compound & space group & case & experiment & method & remark & enthalpy of formation [eV/atom] \\
\hline
orthorhombic CoAuIn$_2$ & Cmmm, orthorhombic & - & - & PBE & - & 0.01 \\
rhombohedral Mg$_4$CoO$_5$ & R$\bar{3}$m, rhombohedral & - & - & LDA & doubtful: it includes the strain energy of another functional's geometry & -2.60 \\
orthorhombic magnesium molybdate & Cmcm, orthorhombic & - & MgMoO4 (C2/m): formation enthalpy = -2.384 eV/atom (298 K) & PBEsol & - & -2.37 \\
GaAlTe2 & P3m1 & - & - & MS2 & doubtful: it includes the strain energy of another functional's geometry & -0.39 \\
Mg2SnSiN4 & P21 & - & - & MACE-MPA-0 (machine-learned potential) & - & -0.80 \\
trigonal ordered In$_{0.5}$Ga$_{0.5}$Se & P$\bar{3}$m1, trigonal & - & - & LDA & doubtful: it includes the strain energy of another functional's geometry & -0.49 \\
monoclinic BiSbSeTe$_2$ & C2/m, monoclinic & - & - & r2SCAN+D4 & doubtful: it includes the strain energy of another functional's geometry & -0.26 \\
monoclinic SnGe$_2$N$_4$ & P2$_1$/m, monoclinic & - & - & PBEsol & doubtful & 0.01 \\
CaAlAs & P3m1 & - & - & LDA & doubtful: it includes the strain energy of another functional's geometry & -0.70 \\
monoclinic Ge$_6$Si$_3$C & Cm, monoclinic & - & - & PBE+D3(BJ) & doubtful: it includes the strain energy of another functional's geometry & 0.22 \\
rock-salt titanium nitride & Fm$\bar{3}$m, cubic & - & formation enthalpy = -80.5 kcal/mol (face-centred cubic) & PBE & doubtful: it includes the strain energy of another functional's geometry & -1.78 \\
orthorhombic SnPtS$_2$Se$_2$ & Imm2, orthorhombic & - & - & r2SCAN+D3(BJ) & - & -0.50 \\
trigonal In$_9$Ga$_3$Se$_6$Te$_5$S & P31m, trigonal & - & - & PBE+D3 & doubtful: it includes the strain energy of another functional's geometry & -0.44 \\
AsTaO4 & Pc & - & - & MACE-MPA-0 (machine-learned potential) & - & -2.28 \\
tetragonal CaPd$_2$As$_2$ & I4/mmm, tetragonal & - & - & LDA & doubtful: it includes the strain energy of another functional's geometry & -0.77 \\
LaScTaNbO8 & I-4 & - & - & PBEsol & - & -3.19 \\
rhombohedral ordered K$_{0.5}$Li$_{0.5}$BiO$_3$ & R32, rhombohedral & - & - & r²SCAN & - & -1.22 \\
monoclinic Ni$_3$In$_2$Bi$_2$ & C2/m, monoclinic & - & - & MACE-MPA-0 (machine-learned potential) & - & -0.04 \\
LuSbO3 & R-3 & - & - & PBE & - & -2.21 \\
rhombohedral ordered In$_{0.6}$Al$_{0.4}$As$_{0.4}$Sb$_{0.6}$ & R3m, rhombohedral & - & - & PBE & - & -0.17 \\
tetragonal ordered SrHf$_{0.5}$Zr$_{0.5}$O$_3$ & I4/m, tetragonal & - & - & PBEsol & doubtful: it includes the strain energy of another functional's geometry & -3.39 \\
tetragonal NaAgSc$_2$Te$_2$Se$_2$ & P4/mmm, tetragonal & - & - & PBEsol & - & -0.98 \\
HfSn2Se6 & C2/m & - & - & PBE & doubtful: it includes the strain energy of another functional's geometry & -0.62 \\
cubic ordered BaZr$_{0.5}$Ti$_{0.5}$O$_3$ & Fm$\bar{3}$m, cubic & - & - & PBEsol & - & -3.31 \\
WMoO6 & Pm & sheet, 1 layer & - & PBEsol & doubtful: it includes the strain energy of another functional's geometry & -2.06 \\
Rb4PdPtC4 & C2/m & - & - & AM05 & doubtful: it includes the strain energy of another functional's geometry & 0.05 \\
MoSiC2 & P3m1 & - & - & PET-MAD-S 1.6 (machine-learned potential) & - & 0.24 \\
1T-tantalum disulfide & - & - & TaS2 (P63/mmc): formation enthalpy = -354 kJ/mol (powder, Kubaschewski's thermochemical tables) & LDA & - & -1.22 \\
monoclinic Ga$_3$Al$_3$AsSb$_5$ & Cm, monoclinic & - & - & PET-OMat-S (machine-learned potential) & - & -0.17 \\
hexagonal palladium(II) selenide & P6$_3$/mmc, hexagonal & - & - & MACE-MPA-0 (machine-learned potential) & - & -0.26 \\
orthorhombic thallium lead iodide & Cmcm, orthorhombic & - & - & PET-OMAD-S (machine-learned potential) & - & -0.75 \\
CaHgF4 & Cmmm & - & - & rSCAN & doubtful: it includes the strain energy of another functional's geometry & -2.89 \\